Computed values

PET-OMat-S (machine-learned potential) run on Re₂CoZn (P4mm), constrained to the Mn₂CoZn lattice finished: minimum optical phonon frequency ω_min at the Γ point (imaginary modes negative) = 157.8 1/cm
HSE06 run on Nb₂Ti₂CN₃ (Pm) (remark: doubtful: it includes the strain energy of another functional's geometry) finished: enthalpy of formation = -1.09 eV atom⁻¹
PBEsol run on hexagonal gallium(III) sulfide, +1% (112̄0) biaxial strain finished: static dielectric constant ε_0 = 10.3; vs experiment: unstrained Ga2S3 (γ, F-43m): static permittivity = 7.5 (298 K, infrared reflectivity)
optPBE-vdW run on HfSSe (C2/m), constrained to the PtSSe lattice (remark: without LO-TO splitting) finished: ω_max(Γ) = 318 1/cm
HSE06 run on Sc₂ZrGaC (P4/mmm) finished: density of states N(E) averaged over approximately E_F ± 0.4 eV = 0.316 states/eV per atom
LDA run on Sc₂AsPO₆ (R3m) finished: enthalpy of formation = -2.79 eV atom⁻¹
MS2 run on LiRuF₆ (P312), +2.4% (0001) biaxial strain finished: computed energy band gap = 1.69 eV
PBEsol run on Pd₄CuIn₃ (P4/mmm), constrained to the Pd₄CuAl₃ lattice finished: density of states N(E) averaged over approximately E_F ± 0.2 eV = 0.303 states/eV per atom
r²SCAN run on Ag₂CdSiSe₃Te (Cm), -3% (100) biaxial strain finished: energy difference ΔE with respect to the unstrained lattice = 9.480 meV atom⁻¹, average in-plane stress (σ_xx + σ_yy)/2 (tensile > 0) = -1.823 GPa
optB86b-vdW run on CdI2-type hafnium diselenide finished: minimum optical phonon frequency ω_min at the Γ point (imaginary modes negative) = 92.24 1/cm
HSE06 run on Lu2O2S (P-3m1) finished: computed energy band gap = 4.18 eV; vs experiment: optical gap = 4.48 eV (at an unstated temperature, by diffuse reflectance, on a powder)
rev-vdW-DF2 run on kotulskite (palladium monotelluride), -0.5% (0001) biaxial strain (remark: without LO-TO splitting) finished: ω_max(Γ) = 161 1/cm